Computed values

| Crystal | Space group | Case | Theory | Remark | Result | lab value |
|---|---|---|---|---|---|---|
| orthorhombic MnCoNi<sub>2</sub> | Pmmm | biaxially strained by -2.4% in the (001) plane | DFT (PBEsol) | not the ground state | density of states within about 0.2 eV of the Fermi energy 1.376 states/eV per atom; average v<sub>F</sub> 1.882 10⁵ m/s; spin polarization ratio near the Fermi energy 6.48 %; maximum local spin moment 2.273 μB; elastic strain energy 17.92 meV per atom; half-trace of the in-plane stress tensor (compression negative) -10.86 GPa | - |
| monoclinic PdNiSi<sub>2</sub> | P2<sub>1</sub>/m | biaxially strained by +1% in the (001) plane | DFT (PBE) | - | density of states within about 0.2 eV of the Fermi energy 0.316 states/eV per atom; elastic strain energy 1.926 meV per atom; half-trace of the in-plane stress tensor (compression negative) 2.277 GPa | - |
| MoReTe<sub>4</sub> | - | atomically thin sheet | DFT (PBE) | - | density of states within about 0.2 eV of the Fermi energy 0.369 states/eV per atom | - |
| monoclinic MnFe<sub>4</sub>Pd<sub>5</sub> | P2/m | - | DFT (PBEsol) | - | density of states within about 0.2 eV of the Fermi energy 0.694 states/eV per atom; spin polarization ratio near the Fermi energy -58.01 %; maximum local spin moment 3.593 μB | - |
| NiSb | F-43m | - | WC | - | density of states within about 0.2 eV of the Fermi energy 0.808 states/eV per atom; average v<sub>F</sub> 6.976 10⁵ m/s | - |
| trigonal VSnPtSe<sub>6</sub> | P3m1 | - | DFT-LDA | - | density of states within about 0.2 eV of the Fermi energy 0.378 states/eV per atom; spin polarization ratio near the Fermi energy 71.66 %; maximum local spin moment 1.542 μB | - |
| CsCl-type FeAl | - | uniaxial strain ∥ [001]: +1% | DFT (PBE) | - | density of states within about 0.2 eV of the Fermi energy 1.106 states/eV per atom; average v<sub>F</sub> 3.032 10⁵ m/s; spin polarization ratio near the Fermi energy -78.20 %; maximum local spin moment 0.820 μB; elastic strain energy 0.634 meV per atom; uniaxial stress σ (positive in tension) 1.491 GPa | unstrained FeAl (Pm-3m): ordered moment 0 μB (for Fe) |
| tetragonal Ba<sub>2</sub>Pd<sub>4</sub>PSb<sub>3</sub> | P4mm | - | PW91 | - | density of states within about 0.2 eV of the Fermi energy 0.480 states/eV per atom | - |
| hcp Ti | - | - | DFT (PBEsol) | - | density of states within about 0.2 eV of the Fermi energy 1.068 states/eV per atom; average v<sub>F</sub> 2.752 10⁵ m/s; Hill shear modulus 44.83 GPa; Young's modulus (Voigt–Reuss–Hill average) 119.4 GPa; C<sub>11</sub> 178.0 GPa; C<sub>12</sub> 92.32 GPa | shear modulus 44 GPa (alpha, hcp, commercially pure), Young's modulus 105 GPa (alpha, polycrystal), C11 162 GPa (hexagonal, single crystal, 298 K), C12 92 GPa (hcp, single crystal, 298 K) |
| AlB2-type NbB<sub>2</sub> | P6/mmm | - | DFT (PBE) | - | density of states within about 0.2 eV of the Fermi energy 0.344 states/eV per atom; average v<sub>F</sub> 8.121 10⁵ m/s; unscreened plasma energy averaged over polarisation directions 8.433 eV; ħω_p,ab 8.319 eV; ħω_p,c 8.657 eV; bulk resistivity × MFP, directional mean 6.023 10⁻¹⁶ Ω m² | - |
| PdTaNbS6 | - | sheet | PW91 | - | density of states within about 0.2 eV of the Fermi energy 0.155 states/eV per atom | - |
| tetragonal Li<sub>2</sub>BiVO<sub>6</sub> | P4/m | lattice fixed to that of Li<sub>2</sub>BiNbO<sub>6</sub> | r2SCAN meta-GGA | doubtful | density of states within about 0.2 eV of the Fermi energy 0.133 states/eV per atom | - |
| 4H-Ag | - | uniaxial strain ∥ [1-100]: +1.5% | r2SCAN meta-GGA | - | density of states within about 0.2 eV of the Fermi energy 0.259 states/eV per atom; average v<sub>F</sub> 14.27 10⁵ m/s | - |
| orthorhombic VWN<sub>2</sub> | Pmm2 | uniaxial strain ∥ [001]: -1.6% | PBE+rVV10L | - | density of states within about 0.2 eV of the Fermi energy 0.474 states/eV per atom; average v<sub>F</sub> 3.956 10⁵ m/s; elastic strain energy 4.557 meV per atom; uniaxial stress σ (positive in tension) -9.703 GPa | - |
| NiAgCu2 | R-3m | - | rSCAN | - | density of states within about 0.2 eV of the Fermi energy 0.478 states/eV per atom; average v<sub>F</sub> 6.115 10⁵ m/s; spin polarization ratio near the Fermi energy -26.45 %; maximum local spin moment 0.337 μB | - |
| tetragonal LaMnSi<sub>2</sub> | P4/mmm | - | DFT (PBE) | - | density of states within about 0.2 eV of the Fermi energy 0.793 states/eV per atom; average v<sub>F</sub> 3.006 10⁵ m/s | - |
| Cd2NbC2 | Imm2 | - | DFT (PBE) | - | density of states within about 0.2 eV of the Fermi energy 0.492 states/eV per atom | - |
| monoclinic MoReP<sub>2</sub>Cl<sub>2</sub> | Cm | - | PBE+D3(BJ) | - | density of states within about 0.2 eV of the Fermi energy 0.474 states/eV per atom | - |
| orthorhombic PbSi<sub>3</sub>CGe<sub>3</sub> | Pmm2 | biaxially strained by +2% in the (100) plane | DFT (PBE) | - | density of states within about 0.2 eV of the Fermi energy 0.197 states/eV per atom | - |
| PtPdSi2 | Pmn21 | +1.6% biaxial strain in the (001) plane, other dimensions held | DFT (PBEsol) | - | density of states within about 0.2 eV of the Fermi energy 0.231 states/eV per atom | - |
| Sn3SiGe4 | R3 | -1% biaxial strain in the (0001) plane | DFT (PBE) | - | density of states within about 0.2 eV of the Fermi energy 0.356 states/eV per atom; elastic strain energy 1.089 meV per atom; half-trace of the in-plane stress tensor (compression negative) -0.666 GPa | - |
| Ni3Sn2Sb2 | C2/m | +1.5% uniaxial strain along [001] | r2SCAN meta-GGA | - | density of states within about 0.2 eV of the Fermi energy 0.398 states/eV per atom; elastic strain energy 1.363 meV per atom; uniaxial stress σ (positive in tension) 1.532 GPa | - |
| C15 MgCu<sub>2</sub> | - | pressurized to 15 GPa | DFT (PBE) | - | density of states within about 0.2 eV of the Fermi energy 0.404 states/eV per atom | - |
| Heusler Rh<sub>2</sub>CuSn | - | (001) plane strained biaxially by +3.6%, remaining dimensions unchanged | DFT-LDA | - | density of states within about 0.2 eV of the Fermi energy 0.391 states/eV per atom; average v<sub>F</sub> 5.153 10⁵ m/s; elastic strain energy 46.83 meV per atom; half-trace of the in-plane stress tensor (compression negative) 13.72 GPa | - |